r2SCAN gives Ca19Ag8N7 (Fm-3m) a G-modulus of 23 GPa and a Young's modulus of elasticity of 59 GPa.
r2SCAN predicts that Cd2SnAs4 (Pnma) has a G-modulus of 20 GPa and a Young's modulus of elasticity of 54 GPa.
r2SCAN+rVV10 gives Sn3SbTe2 (Pnma) a G-modulus of 25 GPa and a Young's modulus of elasticity of 63 GPa.
r2SCAN predicts that AgAuS2 (C2/m) has a G-modulus of 12 GPa and a Young's modulus of elasticity of 33 GPa.
r2SCAN predicts that BiGaO4 (P2/c) has a G-modulus of 76 GPa and a Young's modulus of elasticity of 199 GPa.
In the lab, Y2O3 (Ia-3) shows a shear modulus of 67 GPa and a Young's modulus of 175 GPa (298 K). r2SCAN+rVV10 gives cubic Y2O3 (Ia-3) a G-modulus of 66 GPa and a Young's modulus of elasticity of 173 GPa.
r2SCAN gives La3Ni2Cu3 (Cmcm) a G-modulus of 15 GPa and a Young's modulus of elasticity of 43 GPa.
r2SCAN predicts that La4CoSi5O18 (Pm) has a G-modulus of 28 GPa and a Young's modulus of elasticity of 71 GPa.
r2SCAN predicts that Ba2Ni3N2 (Aea2) has a G-modulus of 26 GPa and a Young's modulus of elasticity of 71 GPa.
r2SCAN predicts that Ca24Ru5ReO36 (P-3) has a G-modulus of 59 GPa and a Young's modulus of elasticity of 151 GPa.
r2SCAN gives Ca5Ga2N4 (Cmce) a G-modulus of 52 GPa and a Young's modulus of elasticity of 126 GPa.
r2SCAN predicts that La6Pt2N (P2_1/c) has a G-modulus of 17 GPa and a Young's modulus of elasticity of 45 GPa.
r2SCAN+rVV10 predicts that Ruddlesden-Popper Sr2HfO4 (I4/mmm) has a G-modulus of 79 GPa and a Young's modulus of elasticity of 199 GPa.
r2SCAN+U+rVV10 gives GaCrO3 (P21/m) a G-modulus of 67 GPa and a Young's modulus of elasticity of 175 GPa.
Measurements on ZnS (P63mc) find a shear modulus of 33.3 GPa (single crystal) and a Young's modulus of 87.3 GPa (single crystal). r2SCAN+rVV10 gives wurtzite ZnS (P63mc) a G-modulus of 35 GPa and a Young's modulus of elasticity of 91 GPa.
r2SCAN gives Sc3Ge2 (P4/mbm) a G-modulus of 58 GPa and a Young's modulus of elasticity of 144 GPa.
r2SCAN gives Er3InN (Pm-3m) a G-modulus of 76 GPa and a Young's modulus of elasticity of 181 GPa.
r2SCAN+rVV10 gives In4Se3S2 (C2/m) a G-modulus of 27 GPa and a Young's modulus of elasticity of 69 GPa.
r2SCAN+U predicts that Ba2Ga2Ti4O13 (C2/m) has a G-modulus of 70 GPa and a Young's modulus of elasticity of 181 GPa.
r2SCAN gives Pd6Pt3Ga (P21/m) a G-modulus of 57 GPa and a Young's modulus of elasticity of 156 GPa.
r2SCAN+rVV10 predicts that BaLu2Se4 (Pnma) has a G-modulus of 34 GPa and a Young's modulus of elasticity of 86 GPa.
r2SCAN+U gives TiV15O24 (P1) a G-modulus of 92 GPa and a Young's modulus of elasticity of 243 GPa.
r2SCAN predicts that L12 FeNi3 (Pm-3m) has a G-modulus of 106 GPa and a Young's modulus of elasticity of 272 GPa.
r2SCAN+U gives NiNb2O6 (Pbcn) a G-modulus of 76 GPa and a Young's modulus of elasticity of 199 GPa.
r2SCAN+rVV10 gives RbTlO (C2/m) a G-modulus of 14 GPa and a Young's modulus of elasticity of 36 GPa.
r2SCAN+rVV10 predicts that Hg8Cd7WTe8S8 (P1) has a G-modulus of 10 GPa and a Young's modulus of elasticity of 27 GPa.
r2SCAN gives Hf4Cd2O (C2/m) a G-modulus of 61 GPa and a Young's modulus of elasticity of 157 GPa.
r2SCAN predicts that Ba2Bi3 (Immm) has a G-modulus of 17 GPa and a Young's modulus of elasticity of 44 GPa.
r2SCAN gives Mg15PdHf8O32 (P1) a G-modulus of 64 GPa and a Young's modulus of elasticity of 166 GPa.
PBEsol predicts that AgNb2Te4 (C2/m) has a G-modulus of 22 GPa and a Young's modulus of elasticity of 59 GPa.
r2SCAN+rVV10 predicts that YZrGe (P4/nmm) has a G-modulus of 49 GPa and a Young's modulus of elasticity of 124 GPa.
r2SCAN+U gives PbCeV2O8 (I-4) a G-modulus of 44 GPa and a Young's modulus of elasticity of 117 GPa.